DFT results

compound	space group	system	theory	computed Eg^dir [eV]	lab value
AlGa2YN4	Pm, no. 6	(001) plane strained biaxially by -0.8%	GGA-PBEsol	2.234	-
TiO2	Fd-3m, no. 227	-	HSEsol	4.844	TiO2 (anatase, I41/amd): smallest direct gap 3.98 eV (experiment quoted from earlier work)
PtSnS2Se2	-	2D slab, +2.4% in-plane biaxial strain	RPBE	1.532	-
ordered TiPtSi0.5Ge0.5	P-4m2, no. 115	-3.6% uniaxial deformation along [100], cell otherwise fixed	GGA-PBE	0.749	-
rock salt RbH	Fm-3m, no. 225	-	GW (G₀W₀@PBE)	5.122	band gap 4.91 eV (powder, optical transmission)
InCsOS	Pmm2, no. 25	at 3 GPa	HSE06@PBE	1.610	-
SnGeSi14	P-42m	-1.6% biaxial strain in the (001) plane	HSE06@PBE	0.746	-
InBP2	P-4m2, no. 115	-	GGA-PBE	0.493	-
LiSbTe2	R-3m, no. 166	(0001) plane strained biaxially by -1%	HSE06@PBE	1.183	-
NbGaC2	P6_3mc, no. 186	-	GGA-PBEsol	0.913	-
MgCdF4	Cmmm	-	HSE	6.636	-
Li4InVO6	Cm	-0.5% biaxial strain in the (001) plane	DFT-LDA	2.532	-